Pb2MgS2Se (P-3m1) (+1% biaxial strain in the (0001) plane) was studied in PBE0, where its calculated bandgap energy equals 1.52 eV.
Sn2Se3Te (P-3m1, #164) was studied in DFT-LDA, where its calculated bandgap energy equals 0.00 eV.
lithium formate monohydrate (LiCH3O3) was studied in r2SCAN+rVV10, where its calculated bandgap energy equals 5.84 eV.
Ba2H3NO6 (P-62m, #189) (+2.4% (0001) biaxial strain) was studied in HSE06@PBE, where its calculated bandgap energy equals 4.69 eV.
Experiment gives Mg0.5Zn0.5O (alloy) a band gap of 4.5 eV (film, metastable solid solution). MgZnO2 (Pmn21, #31) (+1% (001) biaxial strain) was studied in GW (G₀W₀@PBE), where its calculated bandgap energy equals 3.38 eV.
HfSiC2 (P63mc, #186) (ε_biax = +1.5% in the (0001) plane, all other strains zero) was studied in GLLB-SC, where its calculated bandgap energy equals 2.32 eV.
Within PBE0@PBE, hafnium germanate (P-4m2, #115) is found to have a calculated bandgap energy of 3.11 eV.
HfZr2GeO8 (P-4m2) (at 2.5 GPa) was studied in DFT (PBE), where its calculated bandgap energy equals 1.06 eV.
Within DFT (r2SCAN), AuCuIn4 (I422, #97) is found to have a calculated bandgap energy of 0.00 eV.
Within DFT (r2SCAN), ZrTi3O8 (Immm, #71) (-1% (001) biaxial strain) is found to have a calculated bandgap energy of 2.43 eV.
Within hybrid DFT (HSE06), a sheet of GeSb2SeTe3 (+1.2% biaxial strain in its plane) (remark: doubtful: the step to a band edge, which was taken from another method's bands, may not hold here) is found to have a calculated bandgap energy of 0.35 eV.
In2GaP3 (Imm2, #44) was studied in PBE+SOC, where its calculated bandgap energy equals 0.91 eV.
Ge7Si3 (R3m, #160) (uniaxially strained by -2% along [11-20]) was studied in DFT (PBE), where its calculated bandgap energy equals 0.19 eV.
In experiments on FeB (Pnma), the band gap is 0 eV (a metal, no gap). iron monoboride (Cmcm, #63) was studied in DFT (PBE), where its calculated bandgap energy equals 0.00 eV.
Ta2W3MoN6 (Amm2, #38) (uniaxially strained by +4.5% along [010]) was studied in TPSS, where its calculated bandgap energy equals 0.00 eV.
Experimentally, unstrained CdIn2Se4 (α, P-42m) has a band gap of 1.55 eV (indirect, photoconductivity). Within HSE06@PBE, CdIn2Se4 (P-42m) (+6.75% shear strain between [110] and [001]) is found to have a calculated bandgap energy of 1.50 eV.
In the lab, unstrained ZnGeAs2 (I-42d) shows a band gap of 1.15 eV. Within BLYP, chalcopyrite zinc germanium arsenide (uniaxially strained by -3% along [001]) is found to have a calculated bandgap energy of 0.00 eV.
Al4AsSb3 (I-42m, #121) (+1.2% (001) biaxial strain) was studied in DFT (PBEsol), where its calculated bandgap energy equals 0.86 eV.
Ge2SeTe (R-3m) was studied in HSE06@PBE, where its calculated bandgap energy equals 0.62 eV.
When MgTiO3 (geikielite, R-3) at ambient pressure is measured, the band gap is 3.7 eV. magnesium metatitanate (Pm-3m, #221) (at p = 8 GPa) was studied in DFT (PBEsol), where its calculated bandgap energy equals 1.84 eV.
La2Ni2GaAs (Imm2, #44) (+1.5% (001) biaxial strain) was studied in DFT (PBEsol), where its calculated bandgap energy equals 0.00 eV.
Within DFT (r2SCAN), Cd4S3Te (P3m1, #156) (-3.6% (0001) biaxial strain) (remark: doubtful: so small a gap may close between the k-points) is found to have a calculated bandgap energy of 0.02 eV.
Within AM05, RuIr3O8 (R-3, #148) (-1.6% (0001) biaxial strain) is found to have a calculated bandgap energy of 0.00 eV.
Within DFT (PBE), ScBN2 (R3m) is found to have a calculated bandgap energy of 2.54 eV.
Within r2SCAN+rVV10, SnSeO4 (Pnma) is found to have a calculated bandgap energy of 3.35 eV.
Within HSE06@PBE, HZO (P-4m2, #115) (at p = 6 GPa) is found to have a calculated bandgap energy of 6.29 eV.
Within HSE06@PBE, SrMgSe2 (R-3m, #166) (-1.5% (0001) biaxial strain) is found to have a calculated bandgap energy of 3.21 eV.
Within hybrid DFT (HSE06), Na3ScCl6 (P21/c) (-2.4% biaxial strain in the (001) plane) is found to have a calculated bandgap energy of 5.69 eV.
Ag3Cu3Sn2 (Pmm2, #25) (+2% (001) biaxial strain) was studied in DFT (r2SCAN), where its calculated bandgap energy equals 0.00 eV.
BaSrNF (R3m) was studied in HSE06@PBE, where its calculated bandgap energy equals 2.61 eV.
WMoO6 (P21/m, #11) was studied in HSE06@PBE (remark: doubtful: the step to a band edge, which was taken from another method's bands, may not hold here), where its calculated bandgap energy equals 1.65 eV.
Within HSE06@PBE, LuNbO4 (P-4m2) (at 12 GPa) is found to have a calculated bandgap energy of 3.89 eV.